Computed values

Calculations on Sc<sub>3</sub>LuN<sub>2</sub>O<sub>3</sub> (No. 8) with DFT-HSE06 yield a theoretical band gap E<sub>g</sub> of 2.95 eV.
With MS1, we obtain for AgPdLu<sub>2</sub> (No. 123) a theoretical band gap E<sub>g</sub> of 0.00 eV.
Calculations on NbSe<sub>2</sub>Br<sub>2</sub> (No. 12) (cell parameters taken from NbSe<sub>2</sub>I<sub>2</sub>) with HSE06+D3 yield a theoretical band gap E<sub>g</sub> of 2.03 eV.
Calculations on Al<sub>4</sub>SrBaO<sub>8</sub> (No. 162) with DFT-HSE06 yield a theoretical band gap E<sub>g</sub> of 6.21 eV.
Calculations on GaSc<sub>2</sub>N<sub>3</sub> (No. 11) with DFT (LDA) yield a theoretical band gap E<sub>g</sub> of 0.74 eV.
With DFT-HSE06, we obtain for ZnPd<sub>5</sub>V (No. 123) a theoretical band gap E<sub>g</sub> of 0.00 eV.
With DFT-r2SCAN, we obtain for PtTiSi (No. 216) (2 GPa) a theoretical band gap E<sub>g</sub> of 1.11 eV.
In the lab, Al0.75Ga0.25N (alloy, wurtzite, P63mc) shows a band gap of 5.25 eV (film, 300 K, deep-UV photoluminescence). With DFT-PBEsol, we obtain for GaAl3N4 (C2/m) (-2% biaxial strain in the (001) plane) a theoretical band gap E<sub>g</sub> of 3.08 eV.